Simulation summary

Crystal; Symmetry; Case; Method; Remark; Result; experiment
beta-bismuth trifluoride (010); -; 3.6 Å thick film; HSE06@PBE; -; computed smallest direct gap 5.742 eV; -
YSc2In2N5; Cm; neutral N vacancy (next to 3 In and 3 Sc), 30-atom cell; PBEsol; -; "mean outward shift of the defect site's first shell of neighbours 0.051 Å; largest shift of a host atom 0.161 Å"; -
L12 CuNi3 (111); -; 6.0 Å thick film; r2SCAN; doubtful; density of states within about 0.2 eV of the Fermi level 0.804 states/eV per atom; -
MnCo; P-6m2; (11-20) surface, 4.9 Å film; r2SCAN; -; net magnetic moment 2.66 μB/atom; -
orthorhombic tantalum(V) nitride (001); -; 5.2 Å thick film; r2SCAN; doubtful: it includes the strain energy of another functional's geometry; surface energy 2.06 J/m2; -
Au4N3F3 (100); C2, No. 5; 13.4 Å thick film; PBE; -; electron affinity 5.75 eV; -
niobium diselenide; P63/mmc, No. 194; sheet, 4-layer slab; PBE+D3(BJ); doubtful; cleavage energy 0.64 J/m2; -
hexagonal close-packed zinc; -; -; PBEsol; -; volume 14.2 Å³/atom; volume 15.21 Å³/atom (diffraction)